Computed values

In4Te2SeS, sheet by PBE -> lattice constant a 4.203 Å, lattice constant b 7.270 Å, mean distance to the nearest neighbour 2.735 Å, height between the outermost atoms 5.515 Å
PtNiAlAs (Pmn2_1, orthorhombic), +1.5% biaxial strain parallel to (001) by PBE -> lattice constant a 3.758 Å, lattice constant b 5.638 Å, lattice constant c 5.791 Å, density 9.628 g/cm³, mean distance to the nearest neighbour 2.454 Å, shortest distance from As to its first shell of neighbours 2.415 Å
MoSe2, sheet by r2SCAN -> ionization potential 5.57 eV
ordered Na0.4Li0.6F (I4/mmm, tetragonal) by r2SCAN (remark: doubtful) -> hole mass (harmonic mean over directions) 3.402 m_e
SnGe (P63/mmc) by PBEsol (remark: doubtful: it relaxed to a cell whose proportions differ from the given one's by over 8%) -> volume 24.8 Å³ per atom
ZrGeSi4N8 (Pm) by PBEsol (remark: without LO-TO splitting) -> highest zone-center phonon frequency 1057 cm⁻¹
Sb2Se2Te (R-3m, rhombohedral), +3% biaxial strain parallel to (0001) by GW (G0W0 from PBE) -> calculated band gap 0.25 eV
SnSSe, sheet by CHGNet 0.3.0 (machine-learned potential) -> lowest optical phonon at the zone centre (negative if imaginary) 97.62 cm⁻¹
GaS (P6_3/mmc, hexagonal), NiAs-type input structure by PBE+D3(BJ) -> volume 17.8 Å³ per atom
ordered Sn0.5Ge0.5S2 (P2/m, monoclinic) by PBE+D3(BJ) -> volume 20.9 Å³ per atom
CoAu2Cu (C2/m), -1% biaxial strain in the (100) plane by LDA -> net magnetic moment 0.40 μB per atom
ordered Hf0.25Ti0.75Si (Pm, monoclinic), +2.4% biaxial strain parallel to (001) by PBE -> calculated band gap 0.00 eV
Sc5YN6 (C2/m) by RPBE (remark: doubtful: it includes the strain energy of another functional's geometry) -> formation energy -1.65 eV per atom
SnGe4Si (P3m1, trigonal) by MACE-MPA-0 (machine-learned potential) -> volume 24.7 Å³ per atom
HfMoS4 (Pm, monoclinic) by PBE+D3(BJ) -> mean distance from the Hf site to its 6 nearest neighbours 2.527 Å
NiSi (Pmmn, orthorhombic) by MACE-MPA-0 (machine-learned potential) (remark: doubtful: it relaxed to a cell whose proportions differ from the given one's by over 8%) -> shear modulus (Hill average) 80.38 GPa, Young's modulus (Hill average) 210.2 GPa, energy relative to the P213 structure -2.45 meV/atom, Poisson's ratio (Hill average) 0.308, longitudinal speed of sound in a polycrystal 6.807 km/s, transverse speed of sound in a polycrystal 3.587 km/s [observed: NiSi (Pnma): Young's modulus = 132 GPa (average for polycrystalline thin film)]
InNbS4 (P-6m2, hexagonal), uniaxial [11-20] strain of +3% by r2SCAN+rVV10 -> calculated band gap 0.00 eV
MnCoNi6 (P4/mmm) by MEAM (force field) -> bulk modulus 186 GPa
HfTlAlBi2 (P-4m2, tetragonal) by PBEsol -> density of states within about 0.2 eV of the Fermi level 0.684 states/eV per atom
orthorhombic LaTaO4 by PBEsol -> calculated band gap 3.27 eV
ordered ZnS0.75Te0.25 (P3m1, trigonal) by r2SCAN+D3(BJ) -> elastic constant C33 143.0 GPa, elastic constant C44 26.24 GPa, Poisson's ratio (Hill average) 0.302, longitudinal speed of sound in a polycrystal 4.913 km/s, transverse speed of sound in a polycrystal 2.616 km/s, elastic Debye temperature 314.5 K
Zr2Sn3S5Se5 (P3m1, trigonal) by RPBE -> calculated smallest direct gap 1.033 eV
ordered Mg0.625Cd0.375S (P222, orthorhombic), uniaxial [100] strain of +0.5% by r2SCAN -> calculated smallest direct gap 2.974 eV
CoNiB (Fmmm), -1.2% biaxial strain in the (100) plane by PBEsol -> lattice constant a 4.196 Å, lattice constant b 6.852 Å, lattice constant c 6.903 Å, density 8.597 g/cm³, mean distance to the nearest neighbour 2.092 Å, shortest distance from Ni to its first shell of neighbours 2.096 Å
MnCoNi2B2 (Fmm2, orthorhombic) by PBEsol -> density of states within about 0.2 eV of the Fermi level 0.843 states/eV per atom, spin polarisation near the Fermi level -10.40 %, largest spin moment on one atom 1.773 μB
B2AsSb (P-4m2, tetragonal), -2% biaxial strain parallel to (001) by WC -> energy relative to the unstrained cell 10.04 meV/atom, mean in-plane stress, positive in tension -5.229 GPa
Cd7ZnS4Te4 (R3m, rhombohedral), uniaxial [0001] strain of +1% by PBEsol -> volume 28.6 Å³ per atom
SnHfSi2O8 (C2, monoclinic) by PBE -> formation energy -2.56 eV per atom
ScAgSn (P-62m, hexagonal) by PBEsol -> volume 20.7 Å³ per atom [observed: volume = 20.94 Å³/atom (293 K, diffraction)]
CaZrO3 (P4mm, tetragonal), constrained to the PbZrO3 lattice by PBE (remark: doubtful) -> hole mass (harmonic mean over directions) 1.709 m_e
rock-salt HfN by LDA -> formation energy -2.21 eV per atom [observed: formation enthalpy = -88.24 kcal/mol, or -1.913 eV/atom (cubic)]
WTiO4 (Cmmm), +1% uniaxial strain along [001] by LAK -> density of states within about 0.2 eV of the Fermi level 0.603 states/eV per atom